Calculated properties

Ta4NiMg3Bi2La2Sr4O24 in P-1; HSE06, on the structure from r2SCAN; high-frequency dielectric constant: 4.25
Zn8Mg31GeO40 in P4/m; r2SCAN; high-frequency dielectric constant: 3.59; frequency of the lowest-lying optic mode at the zone centre: 81 1/cm; frequency of the highest optical mode at the Γ point (LO–TO splitting included): 674 1/cm
magnesium monoxide (MgO) in P63/mmc; r2SCAN; high-frequency dielectric constant: 3.00; frequency of the lowest-lying optic mode at the zone centre: 76 1/cm; frequency of the highest optical mode at the Γ point (LO–TO splitting included): 720 1/cm; vs experiment: MgO (phase not stated): electronic permittivity = 2.95 (optical frequencies)
LuNdO3 in Pnma; r2SCAN; high-frequency dielectric constant: 4.29; frequency of the lowest-lying optic mode at the zone centre: 66 1/cm; frequency of the highest optical mode at the Γ point (LO–TO splitting included): 632 1/cm
ZrTe2O6 in P41212; r2SCAN; high-frequency dielectric constant: 4.15; frequency of the lowest-lying optic mode at the zone centre: 28 1/cm; frequency of the highest optical mode at the Γ point (LO–TO splitting included): 872 1/cm
Th2Ga2O7 in Fd-3m; r2SCAN; high-frequency dielectric constant: 4.48; frequency of the lowest-lying optic mode at the zone centre: 22 1/cm; frequency of the highest optical mode at the Γ point (LO–TO splitting included): 604 1/cm
M'-gadolinium orthotantalate; HSE06, on the structure from r2SCAN; high-frequency dielectric constant: 4.17
TaErCa2O6 in Pc; r2SCAN; high-frequency dielectric constant: 3.95; frequency of the lowest-lying optic mode at the zone centre: 65 1/cm; frequency of the highest optical mode at the Γ point (LO–TO splitting included): 757 1/cm
yttrium zirconate pyrochlore; r2SCAN; high-frequency dielectric constant: 4.37; frequency of the lowest-lying optic mode at the zone centre: 52 1/cm; frequency of the highest optical mode at the Γ point (LO–TO splitting included): 778 1/cm
Al3GaO6 in Pc; r2SCAN; high-frequency dielectric constant: 3.43; frequency of the lowest-lying optic mode at the zone centre: 177 1/cm; frequency of the highest optical mode at the Γ point (LO–TO splitting included): 850 1/cm
TaGaCaO5 in C2/c; HSE06; high-frequency dielectric constant: 3.64; frequency of the lowest-lying optic mode at the zone centre: 60 1/cm; frequency of the highest optical mode at the Γ point (LO–TO splitting included): 921 1/cm
indium thiobromide (InSBr) in R3m; HSE06+D3; high-frequency dielectric constant: 4.90; frequency of the lowest-lying optic mode at the zone centre: 61 1/cm; frequency of the highest optical mode at the Γ point (LO–TO splitting included): 324 1/cm
germanium oxide (GeO2) in Cm; r2SCAN; high-frequency dielectric constant: 3.94; frequency of the lowest-lying optic mode at the zone centre: 23 1/cm; frequency of the highest optical mode at the Γ point (LO–TO splitting included): 909 1/cm; vs experiment: GeO2 (P42/mnm): electronic permittivity = 4.4 (along c)
M-neodymium orthotantalate; r2SCAN; high-frequency dielectric constant: 4.29; frequency of the lowest-lying optic mode at the zone centre: 105 1/cm; frequency of the highest optical mode at the Γ point (LO–TO splitting included): 825 1/cm; vs experiment: electronic permittivity = 4.57 (M-type fergusonite, I2/a, ceramic, 300 K, infrared reflectivity fit)
yttrium oxytungstate (Y2WO6) in P212121; HSE06; high-frequency dielectric constant: 4.04; frequency of the lowest-lying optic mode at the zone centre: 73 1/cm; frequency of the highest optical mode at the Γ point (LO–TO splitting included): 868 1/cm
tantalum orthoborate (TaBO4) in I41/amd; HSE06; high-frequency dielectric constant: 4.47; frequency of the lowest-lying optic mode at the zone centre: 169 1/cm; frequency of the highest optical mode at the Γ point (LO–TO splitting included): 1195 1/cm